First-principles data

Calculations on SrRh₂ in #227 with PBE yield a V/N of 19.4 A^3/atom.
Calculations on SiC: 4H-SiC with 3 C, 1 P and 1 H added, and 1 Si removed, in charge state +1, structure a50b7a with our DFT code (PBEsol) yield an energy difference ΔE with respect to the starting configuration of 1.52 eV.
In the lab, TlCdCl3 (Pnma) shows a volume of 26.44 Å³/atom (diffraction). Calculations on TlCdCl₃ in #62 with r²SCAN+rVV10 yield a V/N of 25.7 A^3/atom.
Calculations on BP, doped with 10^17.4 cm⁻³ Be, grown at 1100 °C with anion share 1 with VASP (PBEsol with hybrid band edges) (remark: in holes, at the solubility limit) yield a log10 doping limit (cm⁻³) of 18.03.
With VASP (PBEsol), we obtain for CuGaS2 with 40% CuAlS2, doped with 10^17.2 cm⁻³ Cd, grown at 850 °C with anion share 1 and copper share 1 a decimal logarithm of the compensation charge density in cm⁻³ of 17.17 and a thermodynamic supersaturation of -0.751 eV.
Calculations on thallium-doped SnS with a dopant concentration of 10^18.5 cm⁻³, grown at 360 °C and anion share 1 with VASP (PBEsol with hybrid band edges) (remark: in holes, at the solubility limit) yield a log10 doping limit (cm⁻³) of 20.12.
Calculations on Au in Cu at 410 °C and −0.8 GPa with our DFT code (LDA) (remark: positive pressure is hydrostatic tension) yield an impurity relaxation volume of 6.80 Å³, an attempt frequency ν0 of 2.70 THz, an Ea for solute diffusion of 2.14 eV and a base-10 logarithm of the solute diffusivity D in cm²/s of -18.10.
Calculations on phenacite (Be₂SiO₄) with PBEsol yield a net magnetic moment μ of 0.00 μB per atom.
With our DFT code (PBE) with saddles, we obtain for 4 nm of TiN with Σ5(210) boundaries lined with Al a log₁₀ of the time to failure in hours of 2.74, a solution energy of copper of 0.924 eV, an activation energy for copper migration of 0.770 eV and a γGB of 1.55 J m-2.
Calculations on Bi2CuFeO6 in R3 with r²SCAN yield a net magnetic moment μ of 0.30 μB per atom.
With r²SCAN, we obtain for a (310)-oriented NaHf₄P₅ surface in #87 a surface energy per unit area of 0.78 J m-2.
With r²SCAN+rVV10, we obtain for ScF3 in Pnma a hole self-trapping energy of 1.43 eV and a self-trapped hole (STH) level above Ev of 3.98 eV.
With our DFT code (PBEsol), we obtain for Si: silicon with 3 B added and 1 Si removed, in charge state −1, structure 6246b9 an energy difference ΔE with respect to the starting configuration of 0.09 eV.
Calculations on Zr2N2Se in P-3m1 with r²SCAN, with faces that PET-OMat relaxed and DFT didn't yield a formation energy ΔEf of a 5 nm nanocrystal, based on slabs optimized with a machine-learning force field alone of -1.767 eV/atom.
With PBE, we obtain for the +2%-strained H₂N–Si–Si(CH₂)–Br dimer configuration a steric and strain contribution to the energy of 1.02 eV per dimer and an ionization potential (IP) of 4.58 eV.
With VASP (PBEsol with hybrid band edges), we obtain for sodium-doped SnO with a dopant concentration of 10^19.1 cm⁻³, grown at 620 °C and anion share 1 a log₁₀ of the free-hole density nh in cm⁻³ of 18.95, a decimal logarithm of the compensation charge density in cm⁻³ of 15.1 and a thermodynamic supersaturation of -0.0110 eV.